Crystal; Symmetry; System; lab value; Functional; Remark; Result
La12Ir6In; Im-3; -; -; DFT-r2SCAN; -; "field gradient's asymmetry (La) 0.88; field gradient Vzz (Ir) 28.6 ×10²¹ V/m²; field gradient's asymmetry (Ir) 0.26"
Hf2ZrNiIr2Al3; Amm2; -; -; DFT-r2SCAN; -; "field gradient Vzz (Ir) 43.4 ×10²¹ V/m²; field gradient's asymmetry (Ir) 0.03; quadrupole coupling size (Ir) 857 MHz; highest NQR line (Ir) 429 MHz"
KSb; P21/c; -; a = 7.156, b = 6.917, c = 13.355 Å (diffraction, on the paper's own axes); revTPSS; -; "lattice constant a 7.235 Å; lattice constant b 7.002 Å; lattice constant c 13.501 Å; cell angle β 114.77 degrees"
Rb3CoF6; P-1; -; -; r²SCAN+U; -; volume 18.2 Å³ per atom
film of BiOF (001) on hexagonal Si3N4 (10-10); -; -; -; r²SCAN+rVV10 with HSE06 band edges; this method missed its lab check; conduction offset (film less substrate) -3.02 eV
Rb3NaIrO6; R-3c; 193Ir Mössbauer spectrum; -; DFT-r2SCAN; -; "quadrupole splitting (Ir) -5.27 mm/s; field gradient Vzz (Ir) -34.2 ×10²¹ V/m²; field gradient's asymmetry (Ir) 0.01"
V3P2; P4/m; -; -; r²SCAN + SOC; -; "magnetic anisotropy constant 0.0028 MJ/m³; magnetic anisotropy energy 0.0007 meV per magnetic atom"
Co4Rh3Ir2; C2/m; -; -; DFT-r2SCAN; -; "field gradient Vzz (Ir) 4.78 ×10²¹ V/m²; field gradient's asymmetry (Ir) 0.19; quadrupole coupling size (Ir) 94.4 MHz; highest NQR line (Ir) 47.5 MHz"